Calculated properties

Crystal  Symmetry  System  Method  Remark  Result  measured
ilmenite-type magnesium metasilicate  -  Pt$_\text{Mg}$, 1 out of 8  HSE06 hybrid DFT  -  computed widest gap near the Fermi level 3.258 eV; computed gap between filled and empty levels 3.258 eV; net spin moment of the cell 2 μB; largest spin moment on one atom 1.315 μB  undoped MgSiO3 (enstatite, Pbca): band gap 8.8 eV (300 K, normal-incidence specular reflectance)
Cs2NiAs2  C2/c  -  HSE12s  doubtful: the step to a band edge, which was taken from another method's bands, may not hold here  computed widest gap near the Fermi level 1.888 eV; computed gap between filled and empty levels 1.888 eV  -
rock-salt yttrium nitride  Fm-3m  Pb$_\text{Y}$, 1 out of 16  HSE06 hybrid DFT  -  computed widest gap near the Fermi level 0.275 eV; computed gap between filled and empty levels 0.000 eV  undoped YN (Fm-3m): band gap 1.5 eV
1T-hafnium disulfide  P-3m1  -  HSE06+D3(BJ)  -  computed widest gap near the Fermi level 1.551 eV; computed gap between filled and empty levels 1.551 eV  band gap 1.99 eV (1T, CdI2-type, 300 K, optical absorption)
Cd2SnO4  Pbam  neutral Sn vacancy, 28-atom cell  r2SCANh  doubtful  computed widest gap near the Fermi level 0.612 eV; computed gap between filled and empty levels 0.612 eV  -
delafossite CuAlO2  R-3m  Ti substituting for Cu, 1 in 13  HSE06 hybrid DFT  -  computed widest gap near the Fermi level 1.439 eV; computed gap between filled and empty levels 1.323 eV; net spin moment of the cell 3 μB  -
RbAuI$_{4}$O$_{12}$  P1  neutral Vac$_\text{O}$ (site 6 of 6), 36 atoms per supercell  HISS  -  computed widest gap near the Fermi level 2.949 eV; computed gap between filled and empty levels 2.949 eV  undoped RbAuI4O12 (C2): band gap 2.5 eV
RbKAgP  Amm2  Sr$_\text{Rb}$, 1 out of 8  HSE06 hybrid DFT  -  computed widest gap near the Fermi level 1.698 eV; computed gap between filled and empty levels 0.000 eV  -
In2Ga3Al3Sb8  P1  -  HSE06 hybrid DFT  -  computed widest gap near the Fermi level 0.765 eV; computed gap between filled and empty levels 0.765 eV  -
Mn$_{2}$Cr$_{3}$AlS$_{8}$  R-3m  neutral Vac$_\text{S}$ (next to 1 Al, 2 Cr and 1 Mn), 28 atoms per supercell  r2SCAN meta-GGA  -  computed widest gap near the Fermi level 0.231 eV; computed gap between filled and empty levels 0.231 eV  -
gallium nitride (GaN)  P4$_{2}$/mnm  neutral Cu$_\text{i}$, 32 atoms per supercell  HSE06 hybrid DFT  -  computed widest gap near the Fermi level 2.547 eV; computed gap between filled and empty levels 0.000 eV  undoped GaN (wurtzite, P63mc): band gap 3.45 eV (298 K)
germanium ditelluride (GeTe$_{2}$)  I-42d  -  HSE06 hybrid DFT  -  computed widest gap near the Fermi level 0.377 eV; computed gap between filled and empty levels 0.377 eV  GeTe2 (phase not stated): optical gap 0.82 eV (film, annealed at 100 °C, partly crystallised, Tauc plot)
Al$_{4}$N$_{3}$P  Cmc2$_{1}$  -  DD-r2SCANH  -  computed widest gap near the Fermi level 3.377 eV; computed gap between filled and empty levels 3.377 eV  -
Sc$_{2}$TaNbO$_{8}$  Immm  N$_\text{O}$ (next to 2 Sc and 1 Ta), 12.5% N doping  DFT-LDA  doubtful  computed widest gap near the Fermi level 0.960 eV  -
KTlSe$_{2}$  I4/mcm  Pb$_\text{Tl}$, 1 out of 8  HSE06 hybrid DFT  -  computed widest gap near the Fermi level 0.997 eV; computed gap between filled and empty levels 0.000 eV  -
Ga2SnTe  I-42d  Cd substituting for Ga, 6.25% Cd  HSE06 hybrid DFT  -  computed widest gap near the Fermi level 0.264 eV; computed gap between filled and empty levels 0.000 eV  -
Sr2Mg2Sb3  P-1  -  HSE06 hybrid DFT  -  computed widest gap near the Fermi level 0.784 eV; computed gap between filled and empty levels 0.784 eV  -
Ga3Al2B10P15  P1  close pair  r2SCAN+D3(BJ)  -  computed widest gap near the Fermi level 0.934 eV; computed gap between filled and empty levels 0.934 eV  -
MgPSe$_{3}$  -  Bi$_\text{Se}$ in a sheet, 1 out of 24  HSE06 hybrid DFT  -  computed widest gap near the Fermi level 1.254 eV; computed gap between filled and empty levels 1.254 eV; net spin moment of the cell 1 μB; largest spin moment on one atom 0.273 μB  -
stannite Cu2ZnSiS4  I-42m  -  HSE06 hybrid DFT  -  computed widest gap near the Fermi level 2.537 eV; computed gap between filled and empty levels 2.537 eV  Cu2ZnSiS4 (orthorhombic, wurtzite-derived, Pmn21): band gap 2.94 eV
gadolinium fluorosulfide (GdSF)  P4/nmm  -  PBE0  -  computed widest gap near the Fermi level 2.608 eV; computed gap between filled and empty levels 2.608 eV; largest spin moment on one atom 6.982 μB  band gap 2.53 eV (optical absorption edge)
Mn$_{3}$WO$_{6}$  R3  -  HISS  -  computed widest gap near the Fermi level 3.553 eV; computed gap between filled and empty levels 3.553 eV; largest spin moment on one atom 4.389 μB  ordered moment 4.4 μB (Ni3TeO6-type, for Mn, 5 K, neutron powder diffraction)
Hf$_{2}$Sn$_{2}$S$_{5}$Se$_{3}$  P3m1  Al$_\text{Sn}$ (next to 3 S and 3 Se), 1 out of 6  HSE06+D3(BJ)  -  computed widest gap near the Fermi level 1.136 eV; computed gap between filled and empty levels 0.000 eV  -
NaPdPS4  Fmmm  neutral P-on-S antisite, 28-atom cell  HSE06 hybrid DFT  -  computed widest gap near the Fermi level 1.384 eV; computed gap between filled and empty levels 1.384 eV; net spin moment of the cell 1 μB; largest spin moment on one atom 0.274 μB  -
Cs$_{2}$BaSn$_{2}$Te$_{4}$  C2/m  neutral Vac$_\text{Te}$ (7-fold site), 27 atoms per supercell  HSE06 hybrid DFT  -  computed widest gap near the Fermi level 1.114 eV; computed gap between filled and empty levels 1.114 eV  -
In$_{7}$Te$_{10}$  R32  Cu$_\text{In}$ (site 3 of 3), 1 out of 14  HSE06 hybrid DFT  -  computed widest gap near the Fermi level 1.737 eV; computed gap between filled and empty levels 1.737 eV  -
KLi$_{6}$TaO$_{6}$  R-3m  -  HSE06 hybrid DFT  -  computed widest gap near the Fermi level 6.187 eV; computed gap between filled and empty levels 6.187 eV  -
Cs$_{2}$Na$_{3}$LiAs$_{2}$  Pm  neutral Vac$_\text{Cs}$ (site 2 of 2), 32 atoms per supercell  DD-r2SCANH  -  computed widest gap near the Fermi level 0.807 eV; largest spin moment on one atom 0.109 μB  -
AcOH  R-3m  N$_\text{O}$, 1 out of 8  HSE06 hybrid DFT  -  computed widest gap near the Fermi level 2.196 eV; computed gap between filled and empty levels 1.583 eV; net spin moment of the cell 1 μB  -
Pd$_{3}$ZnO$_{6}$  Cmmm  neutral Vac$_\text{Pd}$ (6-fold site), 40 atoms per supercell  r2SCAN meta-GGA  -  computed widest gap near the Fermi level 0.499 eV; computed gap between filled and empty levels 0.000 eV  -
Al$_{4}$AsSb$_{3}$  I-42m  -  LAK  -  computed widest gap near the Fermi level 1.633 eV; computed gap between filled and empty levels 1.633 eV  -
HfNb$_{3}$O$_{6}$  R-3  Lu$_\text{Hf}$, 1 out of 4  r2SCAN+D3(BJ)  doubtful: the moment doesn't fit the electron count, so bands are partly filled on this k-mesh  computed widest gap near the Fermi level 1.160 eV; computed gap between filled and empty levels 0.000 eV  -